[DFT (LDA)] Sn2PbSeTe2 (P3m1): volume = 29 Å³ per atom
[DFT-PBEsol] CdHgTe₂ (P3m1): volume = 34 Å³ per atom
[DFT-PBE] ZrCrN₂ (P6̄m2): volume = 10 Å³ per atom
[DFT-PBEsol] Tl₃AsS₃ (R3m): volume = 26 Å³ per atom; vs experimental value: volume 26.41 Å³/atom (diffraction)
[MACE-MPA-0+D3(BJ) (machine-learned potential)] Ga₂Al₂GeO₈ (C2/m), -1.2% uniaxial strain along [001]: volume = 11 Å³ per atom
[MACE-MPA-0 (machine-learned potential)] Al₂PSb (R3m), +0.5% biaxial strain in the (0001) plane: volume = 25 Å³ per atom
[rigid-ion Morse (force field)] Ba₂ZrTiO₆ (Pmm2), at 4 GPa (remark: doubtful): volume = 14 Å³ per atom
[DFT-PBEsol] CsBiF₄ (R3̄m), at 3 GPa: volume = 18 Å³ per atom
[PBEsol+D3(BJ)] AgCuAu (I4mm), at 16 GPa: volume = 13 Å³ per atom
[DFT-PBEsol] FeNiP₂I₂ (Pm), at 6 GPa: volume = 17 Å³ per atom
[DFT-PBE] TbNiGaSi (I4₁/amd): volume = 17 Å³ per atom
[rigid-ion Morse (force field)] TiSi₃O₈ (P3): volume = 18 Å³ per atom